Crystal & Symmetry & Case & Functional & Result & experiment \\
\hline
D023 HfAl$_{3}$ & - & - & BLYP & formation energy -0.39 eV/atom & formation enthalpy = -148 kJ/mol (give or take 0.021, at 300 K, by direct drop calorimetry) \\
monoclinic Ag$_{2}$MoI$_{4}$O$_{14}$ & C2/c & with r2SCAN cell and atomic positions & LAK & calculated band gap 2.18 eV & - \\
cubic Yb$_{2}$Ti$_{2}$O$_{7}$ & Fd$\bar{3}$m & - & r²SCAN & magnetic moment 0.18 μB/atom & - \\
tetragonal CdSiP$_{2}$ & I$\bar{4}$2d & with r2SCAN cell and atomic positions & r²SCAN0 & calculated band gap 2.80 eV & band gap = 2.2 eV (chalcopyrite, 0 K) \\